Calculated properties

At the r2SCAN meta-GGA level, PtSnO₂ in R3̄m (remark: doubtful) shows an average band velocity magnitude at EF of 5.392 10⁵ m/s.

At the LAK level, B2 LiAg (remark: doubtful) shows an average band velocity magnitude at EF of 9.632 10⁵ m/s.

According to DFT (PBEsol), CuAl in R3̄m (remark: doubtful) has an average band velocity magnitude at EF of 7.724 10⁵ m/s.

According to DFT-LDA, hexagonal close-packed zinc metal (remark: doubtful) has an average band velocity magnitude at EF of 14.92 10⁵ m/s.

At the r2SCAN meta-GGA level, AgAu in P3m1 (remark: doubtful) shows an average band velocity magnitude at EF of 13.60 10⁵ m/s.

According to SCAN, cubic ReO3 in Pm-3m has an average band velocity magnitude at EF of 8.892 10⁵ m/s, a polarization-averaged intraband plasma energy of 5.865 eV and a mean ρ0 × λ over crystal directions of 13.00 10⁻¹⁶ Ω m². Experiment gives it a plasma energy of 5.5 eV (by Drude analysis of optical data, on a bulk sample).

According to DFT (PBEsol), InGaNAs in R3m (remark: doubtful) has an average band velocity magnitude at EF of 4.539 10⁵ m/s.

At the RPBE level, CsCl-type MgPd in Pm3̄m (remark: doubtful) shows an average band velocity magnitude at EF of 6.307 10⁵ m/s.

According to r2SCAN meta-GGA, RuCu2Al in F-43m (on the lattice of NiCu2Al) has an average band velocity magnitude at EF of 5.828 10⁵ m/s, a polarization-averaged intraband plasma energy of 5.075 eV and a mean ρ0 × λ over crystal directions of 12.77 10⁻¹⁶ Ω m².

According to DFT-LDA, D022 VAl3 in I4/mmm (+4.5% uniaxial strain along [110], other dimensions held) has an average band velocity magnitude at EF of 2.079 10⁵ m/s, a strain energy of 25.20 meV/atom and a uniaxial tensile stress (negative in compression) of 12.03 GPa.

At the DFT (PBE) level, hcp elemental cadmium ((101̄0) in-plane biaxial strain of -1.5%) shows an average band velocity magnitude at EF of 12.38 10⁵ m/s, a polarization-averaged intraband plasma energy of 8.182 eV, a mean ρ0 × λ over crystal directions of 11.04 10⁻¹⁶ Ω m² and an average in-plane stress (tensile positive) of -1.765 GPa.

According to PW91, LaAlSi in P-6m2 (on the lattice of SrAlSi) has an average band velocity magnitude at EF of 4.191 10⁵ m/s.

According to AM05, L12 YIn₃ (remark: doubtful) has an average band velocity magnitude at EF of 6.488 10⁵ m/s.

At the DFT-LDA level, TiOs in Pm-3m (on the lattice of HfOs) (remark: doubtful) shows an average band velocity magnitude at EF of 5.249 10⁵ m/s.

At the DFT-LDA level, TaMo₃ in P4/mmm shows an average band velocity magnitude at EF of 6.814 10⁵ m/s.

According to PW91, α-zirconium in P6₃/mmc (+1.2% [112̄0] uniaxial strain) (remark: doubtful) has an average band velocity magnitude at EF of 2.882 10⁵ m/s.

According to DFT-LDA, CoCu₂Al in P4/mmm has an average band velocity magnitude at EF of 3.584 10⁵ m/s.

At the DFT (PBE) level, barium monosilicide in Cmcm (remark: doubtful) shows an average band velocity magnitude at EF of 2.909 10⁵ m/s.

At the DFT-LDA level, nickel trialuminide in P6̄m2 (remark: doubtful) shows an average band velocity magnitude at EF of 5.863 10⁵ m/s.

According to PBEsol+SOC, hcp lanthanum metal in P6₃/mmc (remark: doubtful) has an average band velocity magnitude at EF of 2.825 10⁵ m/s.

At the DFT (PBE) level, AgAl3 in Cmmm (on the lattice of CuAl3) (remark: doubtful) shows an average band velocity magnitude at EF of 10.26 10⁵ m/s.

According to rev-vdW-DF2, alpha′-Ag3In in Pm-3m (at 7.5 GPa) has an average band velocity magnitude at EF of 12.88 10⁵ m/s.

At the SCAN level, TiCu₂Al in P2/m (at the lattice parameters of NiCu₂Al) (remark: doubtful) shows an average band velocity magnitude at EF of 3.053 10⁵ m/s.

At the DFT (PBEsol) level, PbSn₂ in Fm3̄m (remark: doubtful) shows an average band velocity magnitude at EF of 7.732 10⁵ m/s.

According to DFT (PBEsol), L12 TiPd₃ in Pm3̄m has an average band velocity magnitude at EF of 2.525 10⁵ m/s, a polarization-averaged intraband plasma energy of 2.603 eV and a mean ρ0 × λ over crystal directions of 32.34 10⁻¹⁶ Ω m².

According to DFT (PBEsol), BiIn2 in Fm-3m (on the lattice of AuIn2) has an average band velocity magnitude at EF of 7.944 10⁵ m/s.

At the vdW-DF2 level, LiGa in Fd-3m (-1% biaxial strain in the (001) plane) shows an average band velocity magnitude at EF of 8.026 10⁵ m/s, a strain energy of 0.183 meV/atom and an average in-plane stress (tensile positive) of -0.172 GPa.

At the DFT (PBE) level, D022 TaGa₃ (remark: doubtful) shows an average band velocity magnitude at EF of 3.716 10⁵ m/s.

At the PBE+SOC level, CsCl-type ZrRu (remark: doubtful) shows an average band velocity magnitude at EF of 6.006 10⁵ m/s.

At the DFT (PBEsol) level, Cu3Au-type ScPt₃ (remark: doubtful) shows an average band velocity magnitude at EF of 3.988 10⁵ m/s.

At the DFT (PBEsol) level, NiAs-type TiAs in P63/mmc (remark: doubtful) shows an average band velocity magnitude at EF of 2.729 10⁵ m/s.

At the rev-vdW-DF2 level, TiCuAl2 in P3m1 (remark: doubtful) shows an average band velocity magnitude at EF of 2.672 10⁵ m/s.